DFT results

With PBE, we obtain for In4Al2As3Sb3 (Cm, No. 8) a volume of 30 Å³ per atom. Calculations on a neutral arsenic-on-gallium antisite (site 3 of 3) in Ga3AlAs2Sb2 (Pmm2, No. 25) (32-atom supercell, referenced to the pure elements) with PBE yield a formation energy E_f of 1.4 eV. When Zr (P63/mmc) is measured, the work function is 4 eV (approximate mid-value of reported values). Calculations on the α-zirconium(0001) surface (12.9 Å slab) with PBEsol yield an electron work function of 3.7 eV. With LDA, we obtain for a slab cut parallel to the (100) plane of nickel monosilicide (approx. thickness 8 Å, Ge instead of the outermost Si) a density of states within about 0.2 eV of the Fermi energy of 0.587 states/eV per atom. Calculations on a neutral vacant zirconium site in ZrTaC2 (P4/mmm, No. 123) (32-atom supercell, referenced to the pure elements) with MACE-MPA-0 (machine-learned potential) yield a formation energy E_f of 6.4 eV. Calculations on AuFeCr2Te6 (R3, No. 146) with vdW-DF-cx yield a density of states within about 0.4 eV of the Fermi energy of 0.716 states/eV per atom, a spin polarization P close to the Fermi level of -20.32 % and a largest local spin magnetic moment μ_spin of 3.315 μ_B. Calculations on the HZO(010) surface (Pmmn, No. 59) (3.6 Å slab) with PBEsol yield an average distance from each atom to its closest neighbor of 1.979 Å, a vertical distance between the film's topmost and bottommost nuclei of 1.896 Å and a min. internuclear distance of 1.973 Å. Calculations on sulvanite-type Cu3NbS4 (P-43m) with r2SCAN+D3(BJ)-ATM yield an average ε∞ of 6.267, a static refractive index n(0) averaged over directions of 2.503 and a birefringence n∥ − n⊥ relative to the optic axis of 0.000. Calculations on the ZrTiSi2(100) surface (Pmn21, No. 31) (7.5 Å slab) with PBE yield a density of states within about 0.2 eV of the Fermi energy of 0.612 states/eV per atom. With PBE, we obtain for the In2PSb(11-20) surface (R-3m, No. 166) (6.0 Å slab) a theoretical Eg of 0.0 eV. Calculations on Si2Ge3C3 (R3m, No. 160) with PBE yield a volume of 14 Å³ per atom. Calculations on PaSO (F-43m, No. 216) with LDA yield a density of states within about 0.4 eV of the Fermi energy of 1.490 states/eV per atom. Calculations on CoRh2Al3 (P-3m1, No. 164) with SevenNet-0 (machine-learned potential) yield a ΔHf of -0.9 eV/atom. Calculations on a neutral Sb vacancy in ilmenite NaSbO3 (R-3) (40-atom cell, from the pure elements) with SCAN (remark: doubtful: it includes the strain energy of another functional's geometry) yield a formation energy E_f of 12.6 eV. With PBE, we obtain for the delta-Al3Ni2(0001) surface (14.7 Å slab) an average distance from each atom to its closest neighbor of 2.439 Å, a vertical distance between the film's topmost and bottommost nuclei of 13.18 Å and a min. internuclear distance of 2.424 Å. With PBE, we obtain for In substituting for Pb in Pb2ZrTiO6 (I4mm) (1 in 6) (remark: doubtful) a total spin moment ms of the cell of 0.250 μ_B and a largest local spin magnetic moment μ_spin of 0.041 μ_B. With revPBE, we obtain for the orthorhombic tungsten diphosphide(010) surface (5.6 Å slab) a density of states within about 0.2 eV of the Fermi energy of 0.745 states/eV per atom. Measurements on GeSe (Pnma) find an electron affinity of 4.27 eV (ionisation energy less the band gap). Calculations on a sheet of alpha-GeSe (Pnma) (4 layers) with HSE06 yield an electron affinity of 3.5 eV. Calculations on Ca3GeS (Pm-3m, No. 221) with SevenNet-0 (machine-learned potential) yield a compression modulus of 52 GPa. Experimentally, GaAlO3 (alloy, R-3c) has a band gap of 6.45 eV (film, XPS energy-loss onset). Calculations on chlorine at the oxygen position (site 2 of 2) in GaAlO3 (R3, No. 146) (1 in every 24 substituted) with MS2 yield a theoretical width of the largest electronic gap close to EF of 3.616 eV and a theoretical E_LUMO − E_HOMO of 0.000 eV. With PBEsol, we obtain for the chalcopyrite copper aluminum ditelluride(110) surface (4.2 Å slab) an ionisation energy of 5.5 eV. Calculations on a neutral Nb-on-Ta antisite in TaNbN2 (Amm2) (under +3% of biaxial strain in the (11-20) plane, 32-atom cell) with r2SCAN yield a density of states within about 0.4 eV of the Fermi energy of 0.161 states/eV per atom. With PBEsol, we obtain for the SnSTe(001) surface (F-43m, No. 216) (5.6 Å slab) (remark: doubtful: it includes the strain energy of another functional's geometry) a γ_surf of 0.3 J/m^2. With HSE06@PBE, we obtain for the GeSi2(001) surface (C2/m, No. 12) (H-passivated thin film, t = 22.5 Å) an electron affinity of 3.5 eV. With PBE, we obtain for the (11-20) surface of GaAlNAs (P3m1) (5.3 Å film) an electron affinity of 4.4 eV. With PBE, we obtain for Ba2AlSb (Amm2) a ΔHf of -0.6 eV/atom. With PBEsol, we obtain for the BC8 germanium(110) surface (H-passivated thin film, t = 7.4 Å) a surface energy referenced to the bulk and molecular H2 of 0.414 J/m^2. With PBE+D3(BJ), we obtain for iodine at the selenium position in MgAl2S2Se2 (R-3m, No. 166) (-2.4% biaxial strain in the (0001) plane (indexed on the ordered cell), 12.5% I doping) an a of 3.694 Å, a c-axis lattice parameter of 38.15 Å, an average distance from the impurity site to the 3 nearest atoms of 2.807 Å and a lattice volume change on a per-atom basis of 0.898 %. Calculations on a neutral vacant beryllium site (site 2 of 2) in Be3ZnO4 (I-42m, No. 121) (+0.5% biaxial strain in the (001) plane, 40-atom supercell) with optB88-vdW yield a total spin moment ms of the cell of 2 μ_B and a largest local spin magnetic moment μ_spin of 0.240 μ_B. Calculations on Ta substituting for Sn in SnGe (R-3m) (1 in 14) with optB88-vdW (remark: doubtful) yield a density of states within about 0.4 eV of the Fermi energy of 0.219 states/eV per atom. With PBE, we obtain for the tantalum phosphide(11-20) surface (P-6m2, No. 187) (6.6 Å slab) (remark: doubtful: it includes the strain energy of another functional's geometry) a γ_surf of 2.6 J/m^2. Calculations on a 2D sheet of Hf3SSe5 (Cm, No. 8) (2L) with PBE yield an ionisation energy of 5.8 eV.